Crystal & Space group & System & Method & Remark & Result & experiment \\
\hline
CaCuNiP2 & I-4m2 & - & DFT (PBEsol) & - & cell volume per atom 14.3 Å³/atom & - \\
titanium vanadium aluminum boride Ti4VAl2B3 & R-3m & - & DFT (PBE) & - & unit-cell edge length a 3.121 Å; c lattice constant 49.62 Å & - \\
alpha-GeTe & R3m & under 3 GPa & PBEsol0 & - & calculated lowest direct bandgap 1.101 eV & - \\
zirconium sulfide ZrS2 & Pca21 & uniaxially strained by +0.75% along [100] & DFT (PBEsol) & - & direction-averaged hole mass m_h (harmonic mean) 0.347 m0; total energy per atom referenced to zero strain 0.499 meV/atom; axial stress under uniaxial loading (tensile positive) 1.096 GPa & - \\
intermetallic NiSc & Pm-3m & +3% biaxial strain in (001), no Poisson relaxation & MS2 & - & calculated bandgap energy 0.00 eV & - \\
lanthanum aluminum oxide LaAlO3 & Imma & -3% biaxial strain in (001), no Poisson relaxation & DFT (PBEsol) & - & total energy per atom referenced to zero strain 32.56 meV/atom; average in-plane stress (tensile positive) -17.20 GPa & - \\
bismuth scandium hydride BiScH6 & Fm-3m & - & DFT (PBEsol) & - & direction-averaged hole mass m_h (harmonic mean) 0.494 m0; arithmetic mean of the Voigt and Reuss shear moduli 14.98 GPa; polycrystalline Young's modulus (Hill) 39.89 GPa; c11 113.4 GPa; c12 2.51 GPa & - \\
In4NAs3 & Pmm2 & (010) plane strained biaxially by +1% & DFT-LDA & doubtful: the average over energy may be far from the value at the Fermi level itself, and can even change the other way & electronic density of states near the Fermi level (within about 0.2 eV) 0.052 states/eV per atom & - \\
indium gallium aluminum oxide InGa2AlO6 & Cm & under 9 GPa & DFT (PBE) & - & cell volume per atom 10.4 Å³/atom & - \\
Sn4ZnSe5 & I4/mmm & at 6 GPa & DFT (PBEsol) & - & unit-cell edge length a 4.034 Å; c lattice constant 28.09 Å; crystal density 6.796 g/cm^3; average nearest-neighbor distance ⟨d_NN⟩ 2.719 Å; minimum first-shell coordination distance d_min of Se 2.546 Å; maximum distance from Se to its first-shell neighbors 2.909 Å & - \\
Sn2OF2 & C2/m & (100) plane strained biaxially by -1.6% & rev-vdW-DF2 & - & calculated lowest direct bandgap 2.486 eV & - \\
MoSSe & P-6m2 & +3% biaxial strain in the (0001) plane & GLLB-SC & doubtful: the gap is so narrow that the bands may be inverted & CBM effective mass 0.54 m0 & - \\
hafnium zirconium tin selenide Hf2ZrSnSe8 & P2/m & - & PBE+D3(BJ) & - & cell volume per atom 24.7 Å³/atom & - \\
Mn4SeTe3 & P4mm & in the unit cell of Fe4SeTe3 & LAK & - & electronic density of states near the Fermi level (within about 0.2 eV) 0.893 states/eV per atom; spin polarisation near the Fermi level -46.31 %; largest on-site spin moment 2.698 μB & - \\
tantalum chromium molybdenum phosphide Ta2CrMoP4 & Pm & - & DFT (PBE) & doubtful & calculated bandgap energy 0.00 eV & - \\
Co6TaGeSi & P-6 & spins ferromagnetic & DFT (PBE) & - & magnetization M 0.34 μ_B/atom & - \\
gallium aluminum phosphide Ga2AlP3 & P3m1 & - & DFT (PBEsol) & - & cell volume per atom 20.2 Å³/atom & - \\
Pd & - & - & r2SCAN meta-GGA & - & c44 63.05 GPa; Voigt-Reuss-Hill Poisson ratio ν_VRH 0.394; polycrystalline longitudinal sound velocity 4.511 km s⁻¹; v_t (polycrystal) 1.884 km s⁻¹; elastic-constant Debye temperature T_D 257.7 K & C44 71.2 GPa (0 K, low-temperature limit), Poisson's ratio 0.39 (296 K, annealed), longitudinal speed of sound 4.64 km/s (cubic, 0 K), transverse speed of sound 1.958 km/s (298 K, quasi-isotropic), Debye temperature 283 K (calorimetric, low-temperature specific heat) \\
SiO2 & Fd-3m & under 4.5 GPa & MS2 & - & calculated lowest direct bandgap 5.861 eV & SiO2 (P42/mnm) at ambient pressure: optical gap 8.75 eV (single crystal, 290 K, optical absorption threshold) \\
Sn2GeSi & C2/m & (100) plane strained biaxially by +1.5% & GFN1-xTB (tight binding) & - & cell volume per atom 27.7 Å³/atom & - \\
intermetallic In3Ga & Cmmm & under 3 GPa & DFT (PBEsol) & - & electronic density of states near the Fermi level (within about 0.2 eV) 0.419 states/eV per atom & - \\
Sb2GaP2As & Imm2 & - & DFT (PBEsol) & - & compression modulus 59 GPa & - \\
intermetallic Fe2Co2Pd3Ni & P2/m & +1.6% biaxial strain in (001), no Poisson relaxation & PET-OMat-S (machine-learned potential) & - & total energy per atom referenced to zero strain 8.044 meV/atom; average in-plane stress (tensile positive) 6.019 GPa & - \\
titanium niobium molybdenum nitride TiNbMo2N4 & Cm & - & DFT (PBEsol) & - & formation energy -0.99 eV atom⁻¹ & - \\
RbLaAsCl & R3m & (0001) plane strained biaxially by +1% & HSE06@PBE & - & calculated lowest direct bandgap 2.682 eV & - \\
tantalum oxide Ta2O5 & Pmm2 & (001) plane strained biaxially by -0.8% & SevenNet-l3i5 (machine-learned potential) & - & cell volume per atom 12.7 Å³/atom & unstrained Ta2O5 (Pmmm): volume 12.73 Å³/atom (diffraction) \\
sodium gold chloride NaAuCl2 & P4/mmm & in the unit cell of NaAgCl2 & r2SCAN meta-GGA & - & average nearest-neighbor distance ⟨d_NN⟩ 2.773 Å; avg. NN distance at the Au site (6 neighbors) 2.777 Å & - \\
lead bismuth hafnium oxide PbBi2HfO6 & R32 & under 6 GPa & r2SCAN meta-GGA & - & CBM effective mass 2.23 m0 & - \\
FePtCo & Imm2 & - & PBE+rVV10L & - & electronic density of states near the Fermi level (within about 0.2 eV) 1.134 states/eV per atom; mean Fermi speed 2.688 10⁵ m/s; spin polarisation near the Fermi level -69.64 %; largest on-site spin moment 2.809 μB & - \\
GeO2 & Cc & (001) plane strained biaxially by -0.75% & DFT (PBE) & - & total energy per atom referenced to zero strain 0.579 meV/atom; average in-plane stress (tensile positive) -0.491 GPa & - \\
AlBNAs & R3m & (10-10) plane strained biaxially by -1.5% & DFT (PBEsol) & without LO-TO splitting & highest Γ-point phonon frequency 887 cm-1 & - \\
intermetallic AgCu2Sn & Pm & - & PET-MAD-S 1.6 (machine-learned potential) & - & formation energy 0.08 eV atom⁻¹ & - \\